Calculated properties

Crystal  Space group  Method  Remark  Average volume per atom [Å^3/atom]  measured
Ag2IrBr6  R-3  r²SCAN+D3(BJ)  -  26.0  -
Bi2Se3  R-3c  r2SCAN meta-GGA  -  31.5  Bi2Se3 (R-3m): volume 28.38 Å³/atom (diffraction)
Ca3CrN3  Cmcm  PET-OMat-S (machine-learned potential)  -  15.6  volume 15.72 Å³/atom (diffraction)
MgHg2Se2S  P1  DFT-LDA  -  25.6  -
V2CuNi  C2/m  SevenNet-l3i5 (machine-learned potential)  doubtful: it relaxed to a cell whose proportions differ from the given one's by over 8%  12.0  -
SnSi8C  Cm  PET-MAD-S 1.6 (machine-learned potential)  -  19.0  -
ScInCrO6  Fmm2  PET-MAD-S 1.6 (machine-learned potential)  -  11.9  -
Ag9Cu  Pmmm  EAM (force field)  -  16.6  -